r2SCAN run on β-cristobalite SiO₂ [I4̄2d] finished: calculated E_gap = 6.37 eV [observed: SiO2 (phase not stated): band gap 9.0 eV (indirect)]
GW (G0W0@PBE) run on Ca4TeS3 [Pm-3m] finished: calculated E_gap = 3.50 eV
HSE06@PBE run on Rb₂PtSe₂ [Immm] finished: calculated E_gap = 2.01 eV
HSE06@PBE run on rock-salt MgS [Fm3̄m], +2% biaxial strain in the (001) plane, other dimensions held finished: calculated E_gap = 3.71 eV
r2SCAN run on BaCO₃ [R3m], +4.5% uniaxial strain along [0001] finished: calculated E_gap = 5.04 eV
PBEsol+D3(BJ) run on zinc-blende BP, -2.4% biaxial strain in the (001) plane finished: calculated E_gap = 0.75 eV [observed: unstrained BP (F-43m): band gap 2.0 eV (298 K)]
PBEsol run on marcasite FeTe2 [Pnnm] (remark: doubtful: the gap is so narrow that the bands may be crossed or inverted) finished: calculated E_gap = 0.08 eV [observed: band gap 0.35 eV (electrical transport)]
PBE0 run on ordered Ge₀.₇₅Si₀.₂₅ [P4̄m2] finished: calculated E_gap = 1.52 eV
PBE run on zinc-blende InP [F-43m] finished: calculated E_gap = 0.43 eV [observed: band gap 1.35 eV (cubic (-43m))]
HSE06@PBE run on InB3P4 [I-42m] finished: calculated E_gap = 1.27 eV
GW (G0W0@PBE) run on CsCl-type CsBr [Pm-3m], at 2 GPa finished: calculated E_gap = 6.73 eV [observed: CsBr (Pm-3m) at ambient pressure: band gap 7.3 eV]
HSE06@PBE run on ferroelectric NaNO₂, +0.5% biaxial strain in the (010) plane finished: calculated E_gap = 4.34 eV [observed: unstrained NaNO2 (Imm2): optical gap 3.22 eV (77 K, optical absorption onset)]
HSE06 run on half-Heusler LuPdSb [F4̄3m] finished: calculated E_gap = 0.43 eV
r2SCAN run on ordered Sn₀.₂₅Si₀.₇₅ [Fmm2], -0.5% biaxial strain in the (001) plane finished: calculated E_gap = 0.25 eV
PBEsol run on SiS₂ [P4₁2₁2] finished: calculated E_gap = 2.13 eV
PBEsol run on RbO3Br [R3m], +1% biaxial strain in the (0001) plane finished: calculated E_gap = 3.76 eV